DFT results

Ba4Nb6O19 [I23]; HSE06; E_f -2.94 eV/atom
Ta3SbO9 [Pnma]; r²SCAN; mean atomic volume 12.3 Å3/atom
Li3TaO4 [Pnma]; r²SCAN; ρ 4.77 g/cm³; E_coh 5.67 eV/atom
CuGeAsS [R3m], interstitial H; a hydrogen-like model (on r2SCAN's band mass) (remark: a hydrogen-like estimate); donor level below the CBM 0.02 eV; distance of the deepest charge transition level from the closer band edge 0.02 eV
PbThCl6 [P-31c]; HSE06; calculated lowest direct bandgap 5.05 eV
Ba2BiAlO6 [R-3m]; HSE06; calculated lowest direct bandgap 2.48 eV; calculated E_gap with SO coupling 2.51 eV
Hf [Im-3m]; r²SCAN; mean atomic volume 22.2 Å3/atom [measured: Hf (P63/mmc): volume 22.38 Å³/atom (diffraction)]
ScGeSe3 [R-3]; r2SCAN+rVV10; calculated lowest direct bandgap 1.48 eV; calculated E_gap with SO coupling 1.24 eV
HgSn11(C2O4)12 [C2]; r2SCAN+rVV10; calculated bandgap 1.95 eV
Ti2O3(HF)(OH)F·2H2O [P-1], (001) surface; r2SCAN+rVV10; semilocal IP 8.49 eV; χ (semilocal DFT) 5.33 eV
MnFeAs [P-62m]; r²SCAN; ρ 7.26 g/cm³; E_hull (compound itself excluded from the hull) 91 meV atom⁻¹; E_coh 3.79 eV/atom; electronic DOS g(EF) 0.40 per eV per atom
CaGeO3 garnet; r²SCAN; shear modulus 67 GPa; E-modulus 172 GPa [measured: CaGeO3 (perovskite, Pnma): shear modulus 109 GPa (isotropic aggregate value)]